Calculated properties

MnCrF₅ [No. 15] | HSE | formation enthalpy: -2.99 eV/atom
LiHfRhPb [No. 216] | revTPSS | formation enthalpy: -0.47 eV/atom
BaTlO3 [Pm-3m] | MACE-MPA-0 (machine-learned potential) | formation enthalpy: -1.43 eV/atom
Na₂SrMnP₂O₈ [No. 164] | GGA-PBEsol | formation enthalpy: -2.41 eV/atom
K₂BaMnV₂O₈ [No. 164] | N12 (remark: doubtful: it includes the strain energy of another functional's geometry) | formation enthalpy: -2.27 eV/atom
MgNiPI [No. 25] | GGA-PBEsol | formation enthalpy: -0.26 eV/atom
MgRuPtIn [No. 123] | r²SCAN | formation enthalpy: -0.33 eV/atom
PtAgCuAl [Pmmm] | PET-MAD-S 1.6 (machine-learned potential) | formation enthalpy: -0.38 eV/atom
Ag7Al [Fmmm] | GGA-PBEsol | formation enthalpy: -0.05 eV/atom
BaY₂N₂ [No. 139] | r²SCAN | formation enthalpy: -1.27 eV/atom
VRuCoGa [No. 216] | SevenNet-l3i5 (machine-learned potential) | formation enthalpy: -0.38 eV/atom
strontium metasilicate (SrSiO₃) [No. 221] | RPA@r2SCAN | formation enthalpy: -3.06 eV/atom; vs experiment: SrSiO3 (C2/c): formation enthalpy -1633 kJ/mol (298 K, Kubaschewski's thermochemical tables)
Na₂PdI₆ [No. 148] | optB88-vdW | formation enthalpy: -0.98 eV/atom
magnesium indium selenide (MgIn₂Se₄) [No. 82] | r²SCAN | formation enthalpy: -0.93 eV/atom
Hf₂FePtSb₂ [No. 122] | r²SCAN | formation enthalpy: -0.74 eV/atom
ordered Mo₀.₅W₀.₅C [No. 187] | MACE-MPA-0 (machine-learned potential) | formation enthalpy: -0.11 eV/atom
Y₂SnTe₄ [No. 1], P1-ordered | GGA-PBEsol | formation enthalpy: -1.05 eV/atom
Mn₄Co₃Ni [No. 139] | HSE (remark: doubtful: it includes the strain energy of another functional's geometry) | formation enthalpy: -0.03 eV/atom
CoPd₂ [No. 12], in the ferromagnetic phase | GGA-PBEsol | formation enthalpy: 0.03 eV/atom
PbZr5C3Ge3 [P3m1] | r²SCAN | formation enthalpy: -0.12 eV/atom
Sr₂Pt₆Sn [No. 12] | SOGGA11 | formation enthalpy: -0.56 eV/atom
CaAg₆Ga₂ [No. 123] | r2SCAN-L | formation enthalpy: -0.16 eV/atom
Be4FeGe [F-43m] | LAK | formation enthalpy: 0.12 eV/atom
Mg3Y2Lu2Co2 [C2/m], C2/m order with 42% unlike pairs | GGA-PBEsol | formation enthalpy: -0.15 eV/atom